Sn3Si5 (R3m), +0.8% biaxial strain in the (0001) plane | LDA | density of states within about 0.2 eV of the Fermi level: 0.039 states/eV per atom | energy relative to the unstrained cell: 1.479 meV/atom | mean in-plane stress, positive in tension: 1.215 GPa
tetragonal Ti$_{2}$LaKSe$_{6}$ (P4/mmm), at the lattice parameters of KLaHf$_{2}$Se$_{6}$ | GGA-PBE | density of states within about 0.2 eV of the Fermi level: 0.381 states/eV per atom
Zr$_{2}$CSn MAX phase, biaxially strained by -1.5% in the (0001) plane | RPBE | density of states within about 0.2 eV of the Fermi level: 0.403 states/eV per atom
fct PtFe | GGA-PBEsol | density of states within about 0.2 eV of the Fermi level: 0.642 states/eV per atom | mean Fermi velocity: 5.172 10⁵ m/s | spin polarisation near the Fermi level: -35.55 % | largest spin moment on one atom: 2.841 μB | energy relative to the CsCl type structure: -196.2 meV/atom [experimental value: ordered moment = 2.8 μB (for Fe, by neutron diffraction, on a bulk sample)]
rhombohedral CuIr (R$\bar{3}$m) | optB88-vdW | density of states within about 0.2 eV of the Fermi level: 1.110 states/eV per atom | mean Fermi velocity: 3.820 10⁵ m/s
monoclinic ordered Ge$_{0.25}$Si$_{0.75}$C (Cm), (001) biaxial strain, ε$_{∥}$ = +2%, ε$_{⊥}$ = 0 | GGA-PBEsol | density of states within about 0.2 eV of the Fermi level: 0.161 states/eV per atom
rhombohedral HgSbO$_{2}$ (R$\bar{3}$m) | GGA-PBEsol (remark: doubtful: it relaxed to a cell whose proportions differ from the given one's by over 8%) | density of states within about 0.2 eV of the Fermi level: 0.525 states/eV per atom | mean Fermi velocity: 2.862 10⁵ m/s | shear modulus (Hill average): 8.38 GPa | Young's modulus (Hill average): 23.12 GPa | elastic constant C11: 98.67 GPa | elastic constant C12: 57.00 GPa
orthorhombic PbCdTi$_{2}$ (Pmmm), (001) biaxial strain, ε$_{∥}$ = +1.5%, ε$_{⊥}$ = 0 | WC | density of states within about 0.2 eV of the Fermi level: 0.862 states/eV per atom | mean Fermi velocity: 3.100 10⁵ m/s | energy relative to the unstrained cell: 6.290 meV/atom | mean in-plane stress, positive in tension: 3.265 GPa
L10 FeNi (P4/mmm) | LDA | density of states within about 0.2 eV of the Fermi level: 0.675 states/eV per atom | mean Fermi velocity: 4.326 10⁵ m/s | spin polarisation near the Fermi level: -17.42 % | largest spin moment on one atom: 2.419 μB [experimental value: Fe0.5Ni0.5 (alloy, Fm-3m): ordered moment = 2.6 μB (for Fe, neutron diffraction and magnetometry)]
L12 Ni$_{3}$Mn (Pm$\bar{3}$m) | GGA-PBE | density of states within about 0.2 eV of the Fermi level: 1.045 states/eV per atom | spin polarisation near the Fermi level: 10.34 % | largest spin moment on one atom: 3.044 μB [experimental value: ordered moment = 3.2 μB (for Mn, ordered alloy)]
monoclinic ordered NiSi$_{0.25}$Ge$_{0.75}$ (Pm) | LDA | density of states within about 0.2 eV of the Fermi level: 0.290 states/eV per atom
monoclinic VZrSi$_{2}$ (P2$_{1}$/m) | WC | density of states within about 0.2 eV of the Fermi level: 0.633 states/eV per atom
Pd3AgAuIn (P3m1), on the lattice of Pd3AgCuIn | LDA | density of states within about 0.2 eV of the Fermi level: 0.335 states/eV per atom
orthorhombic CrNbTaC$_{3}$ (Imm2) | GGA-PBEsol | density of states within about 0.2 eV of the Fermi level: 0.434 states/eV per atom | spin polarisation near the Fermi level: 22.88 % | largest spin moment on one atom: 1.962 μB | Drude plasma energy (mean over directions): 4.815 eV | resistivity times mean free path, ρλ (mean over directions): 11.68 10⁻¹⁶ Ω m²
cubic AlPd (Pm$\bar{3}$m), at the lattice parameters of NiAl | r²SCAN | density of states within about 0.2 eV of the Fermi level: 0.266 states/eV per atom | mean Fermi velocity: 11.46 10⁵ m/s
hexagonal CuCo$_{3}$ (P$\bar{6}$m2) | LDA | density of states within about 0.2 eV of the Fermi level: 1.009 states/eV per atom | mean Fermi velocity: 2.720 10⁵ m/s | spin polarisation near the Fermi level: -58.85 % | largest spin moment on one atom: 1.503 μB